Formula; Symmetry; Case; expt.; Method; Computed smallest direct gap [eV]
rock salt CsCl; No. 225; -; CsCl (Pm-3m): band gap = 8.3 eV; GW (G₀W₀@PBEsol); 7.585
O3-CoLiO2; -; -; -; PBE0; 5.076
zinc blende ZnS; -; -0.8% uniaxial strain along [111]; unstrained ZnS (sphalerite, F-43m): band gap = 3.7 eV (0 K); PW91; 1.957
ZnMgO2; No. 123; +2.4% biaxial strain in the (110) plane; ZnMgO2 (alloy, P63mc): band gap = 4.5 eV (film); LDA; 2.679